Computed values

| Formula | Space group | System | measured | Functional | Volume [Å³/atom] |
|---|---|---|---|---|---|
| Fe8 Mn1 Ni3 | No. 47 | under 10 GPa | - | HSE03 | 11.6 |
| Cd1 S2 Zn1 | No. 156 | (0001) biaxial strain, ε = +1% | - | Stillinger-Weber (force field) | 22.4 |
| Cu3 Ti2 V2 | No. 156 | - | - | PBEsol | 13.1 |
| C1 Ge4 Si3 | No. 160 | (11-20) biaxial strain, ε = +3% | - | r2SCAN | 19.9 |
| wurtzite magnesium telluride | No. 186 | -1.5% uniaxial strain parallel to [11-20] | unstrained MgTe (P63mc): volume 32.42 Å³/atom (diffraction) | MS0 | 33.8 |
| P2 Sc1 Ti1 | No. 166 | - | - | LDA | 16.0 |
| Cd1 S7 Se1 Zn7 | No. 156 | - | - | optB88-vdW | 21.5 |
| S1 Se1 Si1 | No. 14 | -1% uniaxial strain parallel to [001] | - | r²SCAN+D3(BJ) | 24.8 |
| Al2 O9 Ti1 Y3 | No. 164 | - | - | MACE-MPA-0 (machine-learned potential) | 10.8 |
| Pt1 Se8 Ti1 Zr2 | No. 10 | under 2 GPa | - | rev-vdW-DF2 | 22.1 |
| ZrNH | P4/nmm | - | - | OFR2 | 11.5 |
| C14H8Se2 | No. 14 | under 1.5 GPa | C14H8Se2 (P21/c) at ambient pressure: volume 12.07 Å³/atom (298 K, diffraction) | HSE06+D3 | 10.7 |
| Ga3 Hf2 | No. 63 | - | Ga3 Hf2 (Fdd2): volume 17.53 Å³/atom (diffraction) | PBEsol | 17.4 |
| SrSnO3 (strontium stannate) | No. 74 | - | SrSnO3 (Pnma): volume 13.07 Å³/atom (diffraction) | SevenNet-l3i5 (machine-learned potential) | 13.8 |
| Hf1 Mo2 Si4 Zr3 | No. 38 | (001) biaxial strain, ε = +1% | - | PET-OMAD-S (machine-learned potential) | 16.8 |
| C4H5N3O5 | No. 2 | (001) biaxial strain, ε = -3.6% | unstrained C4H5N3O5 (P-1): volume 9.84 Å³/atom (170 K, diffraction) | HSE06+D3(BJ) | 9.7 |
| cubic Mn3Ga | Fm-3m | at 3 GPa | - | PBEsol | 11.5 |
| Ag5 La1 S4 | No. 12 | - | - | r2SCAN | 22.2 |
| Au1 Cl1 I2 K4 | No. 65 | - | - | PET-OMAD-S (machine-learned potential) | 38.7 |
| Pb2ZrHfO6 | P4mm | - | - | r2SCAN | 14.3 |
| Al6 Ir1 Ni4 Pt1 | No. 107 | - | - | OFR2 | 12.5 |
| Ag1 Al1 Au1 | No. 38 | - | - | EAM (force field) | 17.4 |
| cubic silicon nitride | - | +0.8% uniaxial strain parallel to [110] | unstrained Si3N4 (P63/m): volume 10.40 Å³/atom (295 K, diffraction) | HSE06 | 8.2 |
| Al4 Ba1 | No. 139 | (001) biaxial strain, ε = -0.75% | - | PBEsol+D3 | 22.3 |